Computed values

monoclinic TaEuCa2O6 (Pc)
functional: r²SCAN
cell volume per atom: 13.2 Å^3/atom

cubic RhCo4Zr (F-43m)
functional: r²SCAN
cell volume per atom: 12.9 Å^3/atom

monoclinic MnH2I2 (C2/m)
functional: r2SCAN+U+rVV10
cell volume per atom: 26.7 Å^3/atom

tetragonal ZrY4Sb5 (I4/m)
functional: r2SCAN+rVV10
cell volume per atom: 28.3 Å^3/atom

tetragonal Sn3Pd4ScCa2 (P-4m2)
functional: r²SCAN
cell volume per atom: 22.2 Å^3/atom

monoclinic Ga9Mn2 (P2_1/c)
functional: r²SCAN
cell volume per atom: 16.9 Å^3/atom

rhombohedral UCe3Rb4Te8 (R-3m)
functional: r2SCAN+rVV10
cell volume per atom: 39.6 Å^3/atom

monoclinic MnMo3Nb6 (P2_1/m)
functional: r²SCAN
cell volume per atom: 16.8 Å^3/atom

rhombohedral CuIr2Sc4 (R-3m)
functional: r²SCAN
cell volume per atom: 18.6 Å^3/atom

monoclinic In4Ag4Ba3 (C2/m)
functional: r²SCAN
cell volume per atom: 30.3 Å^3/atom

tetragonal TaCeN2S (P4mm)
functional: r²SCAN
cell volume per atom: 17.7 Å^3/atom

Ni4ZnSn (C2/m)
functional: r²SCAN
cell volume per atom: 12.3 Å^3/atom

orthorhombic GaIr5Sc6 (Immm)
functional: r²SCAN
cell volume per atom: 16.9 Å^3/atom

rhombohedral Sn2NiSr (R-3m)
functional: r²SCAN
cell volume per atom: 25.1 Å^3/atom

orthorhombic Ag2RbAsS4 (I222)
functional: r2SCAN+rVV10
cell volume per atom: 24.0 Å^3/atom

YAgSn2Se4 (P2/m)
functional: r2SCAN+rVV10
cell volume per atom: 25.4 Å^3/atom

rhombohedral FeLa7Br12 (R-3)
functional: r2SCAN+rVV10
cell volume per atom: 34.2 Å^3/atom

monoclinic Sc4SiTeSe2 (P2/m)
functional: r²SCAN
cell volume per atom: 21.8 Å^3/atom

monoclinic AlSr2NaP3 (C2/m)
functional: r²SCAN
cell volume per atom: 24.0 Å^3/atom

tetragonal Gd4CeN5 (I4/m)
functional: r²SCAN
cell volume per atom: 15.5 Å^3/atom

Ba3Zn8Al3 (Immm)
functional: r²SCAN
cell volume per atom: 22.5 Å^3/atom

orthorhombic PtRhW2 (Cmmm)
functional: r²SCAN
cell volume per atom: 14.9 Å^3/atom

monoclinic Tl2LiNaI4 (P2/m)
functional: r2SCAN+rVV10
cell volume per atom: 35.6 Å^3/atom

orthorhombic NiMgSi2 (Cmcm)
functional: r²SCAN
cell volume per atom: 13.8 Å^3/atom

tetragonal CrV5Ge2 (P-4m2)
functional: r²SCAN
cell volume per atom: 13.1 Å^3/atom

monoclinic AgAsS2 (C2/c)
functional: r²SCAN
cell volume per atom: 22.8 Å^3/atom
observed: AgAsS2 (R-3): volume = 21.44 Å³/atom (diffraction)

thio-LISICON Li4GeS4
functional: r²SCAN
cell volume per atom: 18.7 Å^3/atom
observed: volume = 18.59 Å³/atom (diffraction)

orthorhombic Ga4PdIrSr2 (Amm2)
functional: r²SCAN
cell volume per atom: 21.6 Å^3/atom

orthorhombic Pd3ScY6 (Cmc2_1)
functional: r²SCAN
cell volume per atom: 26.8 Å^3/atom

Pd14BiSb (P4/mmm)
functional: r²SCAN
cell volume per atom: 15.8 Å^3/atom

monoclinic C6H5N2NaO6 (C2)
functional: r2SCAN+rVV10
cell volume per atom: 9.7 Å^3/atom
observed: volume = 10.05 Å³/atom (203 K, diffraction)

trigonal dicesium hexachloroplutonate (P-3m1)
functional: r2SCAN+U
cell volume per atom: 33.1 Å^3/atom
observed: volume = 32.26 Å³/atom (diffraction)